{"compound": "BaCl2", "space_group": "P-62m", "method": "PBE", "calculated density [g/cm^3]": 3.848, "average distance from each atom to its closest neighbor [Å]": 3.169, "cell parameter a [Å]": 8.140, "c-axis lattice parameter [Å]": 4.697, "average distance from the Cl site to the atoms in its nearest-neighbour shell [Å]": 3.437, "lab value": "a = 8.113, c = 4.675 Å (hexagonal); BaCl2 (orthorhombic C23, Pnma): density 3.888 g/cm³"}
{"compound": "AuSbCl₂I₂", "space_group": "P3m1, trigonal", "method": "PBE+D3(BJ)", "calculated density [g/cm^3]": 6.054, "average distance from each atom to its closest neighbor [Å]": 2.878, "cell parameter a [Å]": 4.338, "c-axis lattice parameter [Å]": 10.83, "average Au-site bond length (6 nearest neighbors) [Å]": 2.883}
{"compound": "Mo₂NbZrSi₄", "space_group": "Pmmm, orthorhombic", "method": "PBEsol", "calculated density [g/cm^3]": 6.643, "average distance from each atom to its closest neighbor [Å]": 2.565, "cell parameter a [Å]": 3.439, "unit cell dimension b [Å]": 4.610, "c-axis lattice parameter [Å]": 7.702, "average Mo-site bond length (12 nearest neighbors) [Å]": 2.819}
{"compound": "Nb₄Ti₂C₃", "space_group": "P3̄m1, trigonal", "method": "PBE", "calculated density [g/cm^3]": 6.700, "average distance from each atom to its closest neighbor [Å]": 2.167, "cell parameter a [Å]": 3.111, "c-axis lattice parameter [Å]": 14.89, "average Ti-site bond length (3 nearest neighbors) [Å]": 2.141}
{"compound": "Sn₈AgCo", "space_group": "C222, orthorhombic", "method": "PBEsol", "calculated density [g/cm^3]": 7.960, "average distance from each atom to its closest neighbor [Å]": 2.683, "cell parameter a [Å]": 6.421, "unit cell dimension b [Å]": 11.35, "c-axis lattice parameter [Å]": 6.392, "average Ag-site bond length (8 nearest neighbors) [Å]": 2.883}
{"compound": "CdCu3O4", "space_group": "P3m1", "method": "PBE", "calculated density [g/cm^3]": 5.955, "average distance from each atom to its closest neighbor [Å]": 1.985, "cell parameter a [Å]": 3.266, "c-axis lattice parameter [Å]": 11.08, "average Cu-site bond length (4 nearest neighbors) [Å]": 1.981}
{"compound": "CuKH₂O₂", "space_group": "Pm, monoclinic", "method": "PBEsol", "calculated density [g/cm^3]": 3.268, "average distance from each atom to its closest neighbor [Å]": 1.417, "cell parameter a [Å]": 3.144, "unit cell dimension b [Å]": 3.722, "c-axis lattice parameter [Å]": 6.090, "lattice parameter β (conventional cell) [degrees]": 103.0}
{"compound": "In₄NAs₃", "space_group": "Amm2, orthorhombic", "method": "LDA", "calculated density [g/cm^3]": 6.061, "average distance from each atom to its closest neighbor [Å]": 2.383, "cell parameter a [Å]": 4.044, "unit cell dimension b [Å]": 8.188, "c-axis lattice parameter [Å]": 11.55, "average As-site bond length (4 nearest neighbors) [Å]": 2.589}
{"compound": "HfSiC₂", "space_group": "P3m1, trigonal", "method": "PBEsol", "calculated density [g/cm^3]": 7.345, "average distance from each atom to its closest neighbor [Å]": 1.971, "cell parameter a [Å]": 3.309, "c-axis lattice parameter [Å]": 16.50, "average Hf-site bond length (4 nearest neighbors) [Å]": 2.120}
{"compound": "MnPtNi2", "space_group": "Cmmm", "method": "PBEsol", "remark": "not the ground state", "calculated density [g/cm^3]": 12.41, "average distance from each atom to its closest neighbor [Å]": 2.570, "cell parameter a [Å]": 5.179, "unit cell dimension b [Å]": 7.077, "c-axis lattice parameter [Å]": 2.683, "average Mn-site bond length (12 nearest neighbors) [Å]": 2.592}
{"compound": "Al₂GaSb₃", "space_group": "P3m1, trigonal", "method": "PBEsol", "calculated density [g/cm^3]": 4.683, "average distance from each atom to its closest neighbor [Å]": 2.654, "cell parameter a [Å]": 4.341, "c-axis lattice parameter [Å]": 10.62, "average Sb-site bond length (4 nearest neighbors) [Å]": 2.658}
{"compound": "W₄S₃Se₅", "space_group": "P3m1, trigonal", "system": "P3m1 configuration, 15% heteroatomic pairs", "method": "PBE+D3(BJ)", "calculated density [g/cm^3]": 8.972, "average distance from each atom to its closest neighbor [Å]": 2.473, "cell parameter a [Å]": 3.232, "c-axis lattice parameter [Å]": 25.10}
{"compound": "ZrHfN₂", "space_group": "Fdd2, orthorhombic", "method": "PBEsol", "calculated density [g/cm^3]": 10.67, "average distance from each atom to its closest neighbor [Å]": 2.250, "cell parameter a [Å]": 10.82, "unit cell dimension b [Å]": 10.89, "c-axis lattice parameter [Å]": 6.289}
{"compound": "β-LiAl", "space_group": "Fd-3m", "system": "+1% uniaxial strain along [001]", "method": "PBE", "calculated density [g/cm^3]": 1.752, "average distance from each atom to its closest neighbor [Å]": 2.754, "shortest center-to-vertex distance in the Li coordination polyhedron [Å]": 2.754, "d_max from Li to its first coordination shell [Å]": 2.754, "mean strain normal to the load axis [%]": -0.382, "lab value": "unstrained LiAl (δ, cubic, Fd-3m): density 1.725 g/cm³"}
{"compound": "TiSnSr₂O₆", "space_group": "Pmm2, orthorhombic", "method": "PBE", "calculated density [g/cm^3]": 5.517, "average distance from each atom to its closest neighbor [Å]": 2.109, "cell parameter a [Å]": 4.032, "unit cell dimension b [Å]": 8.014, "c-axis lattice parameter [Å]": 4.078, "average Sn-site bond length (6 nearest neighbors) [Å]": 2.044}
{"compound": "Mg₂CaAs₂", "space_group": "P3̄m1, trigonal", "method": "r2SCAN", "calculated density [g/cm^3]": 3.401, "average distance from each atom to its closest neighbor [Å]": 2.728, "cell parameter a [Å]": 4.345, "c-axis lattice parameter [Å]": 7.122, "average As-site bond length (7 nearest neighbors) [Å]": 2.841, "lab value": "density 3.4 g/cm³ (Al2CaSi2 type, X-ray density), a = 4.34, c = 7.13 Å (diffraction)"}
{"compound": "W₅HfN₆", "space_group": "P3̄1m, trigonal", "method": "PBE", "calculated density [g/cm^3]": 15.63, "average distance from each atom to its closest neighbor [Å]": 2.199, "cell parameter a [Å]": 4.990, "c-axis lattice parameter [Å]": 5.820, "average W-site bond length (6 nearest neighbors) [Å]": 2.204}
{"compound": "CoFe3B2", "space_group": "Fmm2", "method": "PBE", "calculated density [g/cm^3]": 7.709, "average distance from each atom to its closest neighbor [Å]": 2.137, "cell parameter a [Å]": 4.213, "unit cell dimension b [Å]": 7.100, "c-axis lattice parameter [Å]": 7.146, "average Fe-site bond length (15 nearest neighbors) [Å]": 2.481}
{"compound": "CdHgSSe", "space_group": "Pmm2", "method": "PBE", "calculated density [g/cm^3]": 6.230, "average distance from each atom to its closest neighbor [Å]": 2.611, "cell parameter a [Å]": 4.307, "unit cell dimension b [Å]": 4.313, "c-axis lattice parameter [Å]": 6.084, "average Hg-site bond length (4 nearest neighbors) [Å]": 2.650}
{"compound": "Zn₂Ca", "space_group": "P6/mmm, hexagonal", "method": "r2SCAN", "calculated density [g/cm^3]": 4.387, "average distance from each atom to its closest neighbor [Å]": 2.770, "cell parameter a [Å]": 4.437, "c-axis lattice parameter [Å]": 3.793, "average Zn-site bond length (10 nearest neighbors) [Å]": 3.060}
{"compound": "AgCuPdSn", "space_group": "R3m", "method": "PBEsol", "calculated density [g/cm^3]": 10.34, "average distance from each atom to its closest neighbor [Å]": 2.650, "cell parameter a [Å]": 4.475, "c-axis lattice parameter [Å]": 22.04, "average Pd-site bond length (14 nearest neighbors) [Å]": 2.930}
{"compound": "TaY₃O₇", "space_group": "Cmme, orthorhombic", "method": "PBEsol", "calculated density [g/cm^3]": 6.653, "average distance from each atom to its closest neighbor [Å]": 2.129, "cell parameter a [Å]": 7.361, "unit cell dimension b [Å]": 14.32, "c-axis lattice parameter [Å]": 5.301, "minimum nearest-neighbour distance for Ta [Å]": 2.134}
{"compound": "double perovskite barium magnesium tungstate", "system": "uniaxial strain ε = -1.5% along [001]", "method": "PBE", "calculated density [g/cm^3]": 7.076, "average distance from each atom to its closest neighbor [Å]": 2.147, "shortest center-to-vertex distance in the O coordination polyhedron [Å]": 1.940, "d_max from O to its first coordination shell [Å]": 2.155, "mean strain normal to the load axis [%]": 0.477}
{"compound": "Ga₂NP", "space_group": "R3m, rhombohedral", "method": "PBEsol", "calculated density [g/cm^3]": 4.926, "average distance from each atom to its closest neighbor [Å]": 2.064, "cell parameter a [Å]": 3.510, "c-axis lattice parameter [Å]": 17.48, "average distance from the Ga site to the atoms in its nearest-neighbour shell [Å]": 2.119}